Computed values

Task: estimate the PET-MAD-S 1.6 (machine-learned potential) result for zinc-blende AlAs [F-43m] (at 3 GPa).
Answer: V/N 22.0 Å³ per atom
Experimentally, AlAs (F-43m) at ambient pressure has a volume of 22.67 Å³/atom (diffraction).

Q: What does PBE give for LiBSiO4 [I-4]?
A: The V/N is 9.7 Å³ per atom.
Experiment gives it a volume of 9.29 Å³/atom (diffraction).

Task: estimate the Tersoff (force field) result for CSi9 [Cm] (under uniaxial strain of -3.6% in the [001] direction).
Answer: V/N 17.2 Å³ per atom

Q: What does MACE-MPA-0 (machine-learned potential) give for TiSrN2 [P4/nmm]?
A: The V/N is 14.9 Å³ per atom.

Q: What does PBEsol give for LuYSi2O7 [C2]?
A: The V/N is 12.7 Å³ per atom.

Q: What does PBEsol give for Mo2WNbTa2 [Cmm2] ((100) biaxial strain, ε = +1%)?
A: The V/N is 16.6 Å³ per atom.

Q: What does PBEsol give for V3TiO8 [Cm] ((001) biaxial strain, ε = -3.6%)?
A: The V/N is 11.0 Å³ per atom.

Q: What does LDA give for In6PAs5 [P3m1]?
A: The V/N is 26.9 Å³ per atom.

Q: What does PET-OMat-S (machine-learned potential) give for KLaCr2O6 [P4/mmm] (at 8 GPa)?
A: The V/N is 11.1 Å³ per atom.

Q: What does PET-MAD-S 1.6 (machine-learned potential) give for CuO [P42/mmc]?
A: The V/N is 10.7 Å³ per atom.
In the lab, CuO (C2/c) shows a volume of 9.85 Å³/atom (diffraction).

Task: estimate the PET-OMat-S (machine-learned potential) result for CoFeB2 [P21/m].
Answer: V/N 7.8 Å³ per atom

Q: What does r2SCAN+D3(BJ) give for SnZrSSe3 [P3m1] ((0001) biaxial strain, ε = +2.4%)?
A: The V/N is 26.1 Å³ per atom.